{"compound": "indium(III) oxide", "space_group": "C2/m, #12", "system": "+3% uniaxial strain along [100]", "method": "PET-OMAD-S (machine-learned potential)", "remark": "without LO-TO splitting", "top zone-centre optical mode [cm-1]": 600, "expt.": "unstrained In2O3 (cubic bixbyite, Ia-3): highest zone-centre phonon 636.2 cm⁻¹ (single crystal, 10 K, Raman spectroscopy)"}
{"compound": "InAl3P3As", "space_group": "Pmm2", "method": "DFT-PBEsol", "remark": "without LO-TO splitting", "top zone-centre optical mode [cm-1]": 438}
{"compound": "ZnNaCs2F6", "space_group": "Fm-3m, #225", "system": "at 8 GPa", "method": "HSEsol", "remark": "without LO-TO splitting", "top zone-centre optical mode [cm-1]": 474}
{"compound": "ordered SrMgSi0.5Ge0.5", "space_group": "P4mm, #99", "system": "-2.25% uniaxial strain along [110], other dimensions held", "method": "DFT-PBEsol", "remark": "without LO-TO splitting", "top zone-centre optical mode [cm-1]": 295}
{"compound": "GaHg2AgS4", "space_group": "I-42m, #121", "system": "-1% biaxial strain in the (001) plane", "method": "DFT-PBEsol", "remark": "without LO-TO splitting", "top zone-centre optical mode [cm-1]": 327}
{"compound": "La4CS2", "space_group": "Cmmm, #65", "method": "DFT-PBEsol", "remark": "without LO-TO splitting", "top zone-centre optical mode [cm-1]": 349}
{"compound": "ordered CsVBr2.5Cl0.5", "space_group": "Amm2, #38", "method": "DFT-HSE06", "remark": "not the ground state; without LO-TO splitting", "top zone-centre optical mode [cm-1]": 284}
{"compound": "ordered Ga0.25Al0.75N", "space_group": "P-43m, #215", "system": "at 10 GPa", "method": "DFT-PBEsol", "remark": "without LO-TO splitting", "top zone-centre optical mode [cm-1]": 742}